compound; symmetry; case; functional; remark; result; experimental value
NbSeSCl2; -; sheet, on the lattice of NbSeSBr2; PBE0@PBE; -; theoretical E_g^dir 3.013 eV; -
InAlPSb; R3m; -; LDA; -; cell volume per atom 26.5 Å³/atom; -
HgCdSe2; P3m1; +1.5% shear strain between [1-100] and [0001]; PBEsol; without LO-TO splitting; maximum zone-center phonon frequency (no LO-TO splitting) 181 1/cm; -
ordered In0.75Al0.25As; P3m1, no. 156; -; r2SCAN+rVV10; -; cell volume per atom 26.7 Å³/atom; -
zinc blende gallium(III) arsenide; F-43m, no. 216; (001) plane strained biaxially by -3%; r2SCAN; without LO-TO splitting; maximum zone-center phonon frequency (no LO-TO splitting) 281 1/cm; unstrained GaAs (F-43m): highest zone-centre phonon = 269.1 cm⁻¹ (polycrystal, 295 K, micro-Raman)
CrZrCN; P4/mmm, no. 123; -; WC; not the ground state; "DOS within ~0.2 eV of E_F 0.550 states/eV per atom; average band velocity magnitude at E_F 3.398 10⁵ m/s; spin polarization P close to the Fermi level 56.86 %; largest atomic spin magnetic moment 2.300 μB"; -
Zr3Fe3C; Fd-3m, no. 227; -; PBE; -; cell volume per atom 15.1 Å³/atom; -
CdMn2GeO6; P-3m1, no. 164; -; PBEsol; -; "DOS within ~0.2 eV of E_F 0.344 states/eV per atom; spin polarization P close to the Fermi level -7.34 %; largest atomic spin magnetic moment 2.669 μB"; -
As2SeTe2; C2/m, no. 12; in the Sb2SeTe2 lattice; LDA; doubtful; DOS within ~0.2 eV of E_F 0.141 states/eV per atom; -
ordered In0.25Ga0.75Se0.625S0.375; P3m1, no. 156; +0.8% uniaxial strain parallel to [11-20]; HSE06@PBE; -; theoretical bandgap 1.41 eV; -
ordered W0.5Mo0.5Se2; -; nanosheet, under an in-plane biaxial strain of -1%; PBE; -; "mean nearest-neighbor separation 2.537 Å; thickness between the outermost atoms 3.372 Å; minimum distance from Se to its nearest neighbors 2.535 Å; maximum first-shell bond length around selenium 2.540 Å"; -
SrCaTi2O6; I-42m; -; rigid-ion Morse (force field); -; cell volume per atom 11.7 Å³/atom; -